Crystal & Space group & System & Theory & Remark & Calculated energy band gap [eV] & experimental value \\
\hline
monoclinic Cd5MgTe6(010) & Cm, monoclinic & 6.9 Å film & vdW-DF2 & - & 1.41 & - \\
tetragonal Ir4Zn5(110) & I4/mmm, tetragonal & 16.9 Å film & hybrid DFT (HSE06) & - & 0.00 & - \\
trigonal Li2N2U(11-20) & P-3m1, trigonal & 3.4 Å film & DFT-PBEsol & - & 0.00 & - \\
monoclinic Cu2MnZn6(100) & C2/m, monoclinic & 10.5 Å film & hybrid DFT (HSE06) & not the ground state & 0.00 & - \\
orthorhombic O2Sr & Immm, orthorhombic & - & hybrid DFT (HSE06) & - & 4.24 & - \\
hexagonal CaO3Ru & P6322, hexagonal & - & DFT (r2SCAN) & - & 0.00 & CaO3Ru (Pnma): band gap = 0 eV (a metal, no gap) \\
tetragonal N2ScY(110) & I41/amd, tetragonal & 16.6 Å film & HSEsol & - & 1.30 & - \\
CaLa2O2 & I4/mmm & - & DFT (LDA) & - & 0.00 & - \\
hexagonal InLa3Mg3Pd2(10-10) & P-62m, hexagonal & 13.0 Å film & r2SCAN+SOC & - & 0.00 & - \\
rhombohedral GaMgNiSr(11-20) & R3m, rhombohedral & 4.2 Å film & HSE12s & - & 0.00 & - \\
trigonal F6GeTl2(11-20) & P-3m1, trigonal & 8.7 Å film & DFT-PBEsol & - & 4.74 & - \\
rhombohedral F3InO3Tl2W & R3, rhombohedral & - & hybrid DFT (HSE06) & - & 3.81 & - \\
TmNi2P2 & I4/mmm & (100) surface, 3.8 Å film & DFT (r2SCAN) & - & 0.00 & - \\
trigonal I3Ru & P-31m, trigonal & - & r2SCAN-L & - & 0.00 & - \\
monoclinic Cl3TlZn(001) & C2/m, monoclinic & 14.6 Å film & HSE12 & doubtful: the cell may not be fully relaxed & 5.62 & - \\
tetragonal Cl4Pa(001) & I41/amd, tetragonal & 5.6 Å film & hybrid DFT (HSE06) & - & 1.78 & - \\
trigonal BaMnP2Se8(10-10) & P-3, trigonal & 10.5 Å film & DFT (r2SCAN) & - & 0.33 & - \\
triclinic As2Ni8Sn & P-1, triclinic & - & PBEsol+DMFT & - & 0.00 & - \\
rhombohedral CdO3Sb & R3, rhombohedral & - & GW (G0W0 from PBEsol) & - & 2.13 & - \\
PtGeSb & P21/c & (001) surface, 11.7 Å film & DFT-PBEsol & - & 0.00 & - \\
hexagonal AsAuSr(11-20) & P63/mmc, hexagonal & 6.7 Å film & HISS & - & 0.45 & - \\
hexagonal Be3N2(10-10) & P63/mmc, hexagonal & 4.9 Å film & hybrid DFT (HSE06) & - & 3.93 & Be3N2 (Ia-3): band gap = 3.8 eV (film, ellipsometry) \\
Tl2MnSnCl6 & R-3 & (10-10) surface, 8.6 Å film & HISS & not the ground state & 4.41 & - \\
hexagonal Al2CIn(10-10) & P63/mmc, hexagonal & 13.5 Å film & DFT-PBEsol & - & 0.00 & - \\